First-principles data

Zn2Sc3InO8 in #166
functional: r2SCAN+D3(BJ)-ATM
volume per atom: 12.0 Å3/atom

GeTe (germanium(II) telluride) in #36, in the SiTe lattice
functional: vdW-DF-C09
density of electronic states g(E) within roughly 0.2 eV on either side of the Fermi level: 0.220 states/eV per atom
average band velocity magnitude at EF: 3.195 10⁵ m/s

RaGaO6I in #149
functional: MGGAC
hole effective mass mh* harmonically averaged over directions: 2.264 m_e

YZrSn4 in #216
functional: DFT-LDA
volume per atom: 24.3 Å3/atom

LuScAu2O6 in #10
functional: r2SCAN meta-GGA
volume per atom: 13.4 Å3/atom

BaAu2Sn2 in #139, shear strain of +1.5% between the [110] and [001] directions
functional: HSE06 hybrid DFT
min. optical phonon freq. at Γ (imag. as negative): 46.06 1/cm

NiSi (nickel monosilicide) in #59, shear strain of +4.5% between the [010] and [100] directions
functional: HSE06 hybrid DFT
remark: without LO-TO splitting
highest optical phonon frequency at Γ: 421 1/cm
experiment: NiSi (Pnma): highest zone-centre phonon 398 cm⁻¹ (film, Raman scattering at room temperature)

ZrAuGa2 in #123
functional: HSE06 hybrid DFT
density of electronic states g(E) within roughly 0.2 eV on either side of the Fermi level: 0.274 states/eV per atom
average band velocity magnitude at EF: 8.202 10⁵ m/s
Hill shear modulus: 55.22 GPa
modulus of elasticity (Hill average): 144.2 GPa
C11: 182.4 GPa
C12: 109.4 GPa

TiNbMo4 in #216
functional: r2SCAN meta-GGA
min. optical phonon freq. at Γ (imag. as negative): 156.9 1/cm

Ba2CdB2O6 in #12, ε_[010] = +2%, uniaxial
functional: GW (G0W0 from HSE06)
theoretical smallest direct gap: 5.910 eV

MgGeZn2O4 in Pmm2
functional: DFT-LDA
remark: doubtful: it includes the strain energy of another functional's geometry
formation enthalpy: -1.78 eV atom⁻¹

NaGeH in P21/m
functional: HSE06 hybrid DFT
formation enthalpy: -0.12 eV atom⁻¹

scheelite-type CaMoO4 in I41/a
functional: DFT (PBEsol)
remark: doubtful
hole effective mass mh* harmonically averaged over directions: 2.087 m_e

ZrNbVN3 in #8
functional: PET-OMAD-S (machine-learned potential)
formation enthalpy: -1.38 eV atom⁻¹

ordered Hf0.5Zr0.5S1.5Te0.5 in #8, (100) in-plane biaxial strain of +0.75%
functional: r2SCAN+D3(BJ)
a: 14.10 Å
cell length b: 3.762 Å
cell parameter along the c axis: 6.491 Å
crystal density: 5.361 g/cc
mean NN distance: 2.599 Å
shortest S–neighbor distance in the first coordination shell: 2.522 Å

MgCdTe2 in P4/mmm
functional: PET-OMAD-S (machine-learned potential)
min. optical phonon freq. at Γ (imag. as negative): 28.29 1/cm

Sr6AgN in #12
functional: optB86b-vdW
density of electronic states g(E) within roughly 0.2 eV on either side of the Fermi level: 0.798 states/eV per atom

VTi2S3Se3 in #156
functional: TASK
net magnetic moment μ: 0.12 μB per atom

ordered Ga0.75Al0.25As in #160
functional: PBE0
theoretical Eg: 2.12 eV
experiment: Ga0.75Al0.25As (alloy, F-43m): band gap 1.81 eV (film, 300 K, direct, reflectivity)

ordered SrScIn0.25Ga0.75 in #107
functional: DFT (PBEsol)
aggregate compressional wave velocity VP: 3.985 km/s
polycrystalline transverse sound velocity: 2.216 km/s
θD^el: 240.3 K

ordered HgS0.5Se0.25Te0.25 in #8, in the Pb4S2SeTe lattice
functional: MS0
density of electronic states g(E) within roughly 0.2 eV on either side of the Fermi level: 0.124 states/eV per atom

MoRu2Ni in P-6m2, at 4.5 GPa
functional: WC
density of electronic states g(E) within roughly 0.2 eV on either side of the Fermi level: 1.298 states/eV per atom
average band velocity magnitude at EF: 3.131 10⁵ m/s

SnS2 in P21
functional: HSE06 hybrid DFT
volume per atom: 30.8 Å3/atom

Sr2Au2ZnSi5 in Amm2
functional: r2SCAN meta-GGA
theoretical Eg: 0.00 eV

wolframite-type MgMoO4 in P2/c
functional: r2SCAN meta-GGA
formation enthalpy: -2.49 eV atom⁻¹
experiment: MgMoO4 (C2/m): formation enthalpy -329.9 kcal/mol (298 K)

InAu2Bi in #1
functional: DFT (PBEsol)
density of electronic states g(E) within roughly 0.4 eV on either side of the Fermi level: 0.386 states/eV per atom
highest phonon frequency at q = 0 for the cell used in the calculation: 124.2 1/cm

ordered Mg0.25Cd0.75S0.5Se0.5 in #160, (0001) in-plane biaxial strain of -1%
functional: HSE06 hybrid DFT
remark: without LO-TO splitting
highest optical phonon frequency at Γ: 313 1/cm

ordered In0.8Ga0.2P in #82
functional: r2SCAN+D3(BJ)-ATM
remark: doubtful
mean electronic dielectric constant ε∞: 9.597
n∞ (orientational average): 3.098

Ag5Sn in #5
functional: HSE06 hybrid DFT
theoretical Eg: 0.00 eV

KNa2SbO4 in #121
functional: DD-RSH-CAM
theoretical Eg: 6.70 eV

ordered Cd0.5Zn0.5S0.5Se0.5 in #6
functional: r2SCAN meta-GGA
formation enthalpy: -0.83 eV atom⁻¹

Ge5SiN8 in F-43m, -1.5% biaxial strain in the (111) plane
functional: DFT (PBEsol)
theoretical Eg: 1.94 eV